Simulation summary

Crystal	Symmetry	System	Method	Remark	Result	measured
Mg4Sn3GeAs8	No. 1	-1% uniaxial strain along [001]	HSE06	-	theoretical energy band gap 1.44 eV	-
B2Al4N5As	P3m1	-	r2SCAN+rVV10	-	density of states N(E) averaged over approximately E_F ± 0.4 eV 0.073 states/eV per atom	-
cubic double perovskite strontium aluminum niobate	-	+3% biaxial strain in the (001) plane	LAK	-	electron effective mass m* 1.03 m_0	-
LuAlH6	R-3m	at 2 GPa	r2SCAN	doubtful	hole effective mass m_h* harmonically averaged over directions 0.460 m_0	-
Ni3AuAl2	P6/mmm	-	PBEsol+DMFT	-	largest local d moment surviving at long times in the paramagnet 0.093 μ_B; largest equal-time local magnetic moment of any d shell 0.982 μ_B; ratio of the quasiparticle effective mass to the band mass 1.288	-
Zr3Pt2NiSi3	No. 156	-	TASK	-	electron effective mass m* 1.13 m_0	-
LaCuSO	No. 160	-	HSE06	-	theoretical direct gap E_g,dir 3.719 eV	LaCuSO (P4/nmm): band gap = 3.1 eV
SrCu3Si4O12	No. 204	-	PBEsol	-	magnetic moment per atom 0.15 μB/atom	-
Sn3Pb3C4Ge2	Pmm2	-	r2SCAN	doubtful: it includes the strain energy of another functional's geometry	ΔH_f 0.90 eV/atom	-
LaZrN2	No. 166	-	r2SCAN	-	lattice constant a 3.387 Å; length of lattice vector c 17.65 Å; volumetric mass density 7.332 g cm⁻³; mean nearest-neighbor separation 2.378 Å	-
SnIn2GeP4	No. 42	-3% biaxial strain in the (001) plane	PET-OMAD-S (machine-learned potential)	-	energy difference ΔE with respect to the unstrained lattice 10.05 meV/atom; average in-plane normal stress (+ tensile, − compressive) -2.297 GPa	-
elpasolite Cs2NaYbCl6	-	+1.2% biaxial strain in the (001) plane	r2SCAN	4f levels left out	energy difference ΔE with respect to the unstrained lattice 0.971 meV/atom; average in-plane normal stress (+ tensile, − compressive) 0.564 GPa	-